Simulation summary

Task: estimate the SCAN result for NbMo (Cmmm, No. 65) (under biaxial strain of +1.5% in the (100) plane).
Answer: cell volume per atom 16.9 A^3/atom

Q: What does optB88-vdW give for 2H-WSe2 (P63/mmc, No. 194)?
A: The cell volume per atom is 21.5 A^3/atom.
Experiment gives it a volume of 20.26 Å³/atom (diffraction).

Task: estimate the PET-OMat-S (machine-learned potential) result for β-Nb2N (P-31m, No. 162) (under biaxial strain of -2.4% in the (0001) plane).
Answer: cell volume per atom 13.5 A^3/atom

Task: estimate the WC result for zinc-blende Sn0.5Ge0.5.
Answer: cell volume per atom 28.7 A^3/atom